Simulation summary

1. PdAuAg<sub>6</sub> [P4/mmm], -0.8% biaxial strain in the (001) plane: WC D(E) averaged from about 0.2 eV below to about 0.2 eV above E<sub>F</sub> 0.227 states/eV per atom
2. WMoSe<sub>2</sub>Te<sub>2</sub> [P-6m2]: rev-vdW-DF2 elastic stiffness coefficient c<sub>33</sub> 49.10 GPa, elastic stiffness coefficient c<sub>44</sub> 18.57 GPa
3. PdHfO<sub>3</sub> [R-3], +3% uniaxial strain along [0001], other dimensions held: GGA-PBE D(E) averaged from about 0.2 eV below to about 0.2 eV above E<sub>F</sub> 1.105 states/eV per atom, E<sub>strain</sub> 6.142 meV atom⁻¹, σ (uniaxial, tension positive) 4.941 GPa
4. Zr<sub>3</sub>NbTi<sub>4</sub>Si<sub>8</sub> [Pmm2], +2.4% biaxial strain in the (010) plane, other dimensions held: PET-MAD-S 1.6 (machine-learned potential) E<sub>strain</sub> 14.46 meV atom⁻¹, average in-plane stress (tensile positive) 5.298 GPa
5. W<sub>3</sub>Fe [R-3m]: PET-OMat-S (machine-learned potential) heat of formation 0.2 eV per atom
6. ScIn<sub>3</sub>Ga<sub>2</sub>As<sub>6</sub> [Cm]: PET-OMAD-S+D3(BJ) (machine-learned potential) (remark: without LO-TO splitting) ω<sub>max</sub>(Γ) 295 1/cm
7. TiVC<sub>2</sub> [P4/mmm]: RPBE volume per atom 10 Å³ per atom
8. H2NbBiO6 [R-3]: GGA-PBEsol electron effective mass m* 0.83 m_e
9. CdMnTe<sub>2</sub> [Cm], +0.75% biaxial strain in the (001) plane: mBJ largest single-site spin moment (m<sub>max</sub>) 4.327 μ_B
10. FeF3 [Pm-3m], +0.8% biaxial strain in the (001) plane: r²SCAN volume per atom 15 Å³ per atom [measured: unstrained FeF3 (R-3c): volume = 12.98 Å³/atom (diffraction)]
11. HfSi<sub>5</sub>C<sub>6</sub> [P3m1]: PET-OMat-S (machine-learned potential) volume per atom 11 Å³ per atom
12. GeBiIn<sub>3</sub>Te<sub>7</sub> [P3m1]: DFT-LDA D(E) averaged from about 0.4 eV below to about 0.4 eV above E<sub>F</sub> 0.315 states/eV per atom
13. Sr<sub>2</sub>ZrTiS<sub>6</sub> [P-3m1]: GGA-PBE lattice constant a 6.708 Å, lattice parameter c 6.101 Å, volumetric mass density 3.539 g/cm³, average nearest-neighbor distance 2.599 Å
14. In<sub>2</sub>SeS, atomically thin sheet: PBE0@PBE theoretical band-gap energy 3.2 eV
15. WSSe, atomically thin sheet, +1% uniaxial strain along a shortest lattice vector: r²SCAN (remark: doubtful) hole effective mass m<sub>h</sub>* harmonically averaged over directions 0.400 m_e
16. FePtNi<sub>6</sub> [Fm-3m], -2% biaxial strain in the (111) plane: MACE-MPA-0 (machine-learned potential) E<sub>strain</sub> 13.96 meV atom⁻¹, average in-plane stress (tensile positive) -10.00 GPa
17. KV<sub>2</sub>O<sub>5</sub> [Pmmn]: PBE+U volume per atom 15 Å³ per atom
18. GeBi<sub>3</sub>SbTe<sub>7</sub> [P3m1]: optB88-vdW heat of formation -0.2 eV per atom
19. TaNbRu<sub>2</sub> [P4/mmm], +0.8% biaxial strain in the (001) plane: GGA-PBEsol D(E) averaged from about 0.2 eV below to about 0.2 eV above E<sub>F</sub> 0.891 states/eV per atom, mean Fermi speed 3.784 10⁵ m/s, average in-plane stress (tensile positive) 2.393 GPa
20. NbSeTe [P-6m2], +0.75% shear strain between [11-20] and [0001]: DFT-LDA theoretical band-gap energy 0.0 eV
21. BaTiO<sub>3</sub> [Amm2]: r²SCAN electron effective mass m* 0.81 m_e [measured: BaTiO3 (P4mm): electron mass = 6.5 m_e (n-type)]
22. MnNbSe<sub>4</sub> [P-6m2]: DFT-LDA theoretical band-gap energy 0.0 eV
23. CsTi<sub>2</sub>P<sub>2</sub> [I4/mmm]: MS2 D(E) averaged from about 0.2 eV below to about 0.2 eV above E<sub>F</sub> 0.542 states/eV per atom
24. AuInO2 [R-3m]: GGA-PBEsol volume per atom 15 Å³ per atom